La3Ga4Cl (I4/mcm): theory against experiment

Lattice constant a: calculated: r2SCAN 8.195 Å | measured: 8.195 Å (293 K, diffraction)
Lattice constant c: calculated: r2SCAN 11.43 Å | measured: 11.363 Å (293 K, diffraction)
Volume: calculated: PBE 24.18 Å³/atom; r2SCAN 23.98 Å³/atom | measured: 23.85 Å³/atom (293 K, diffraction)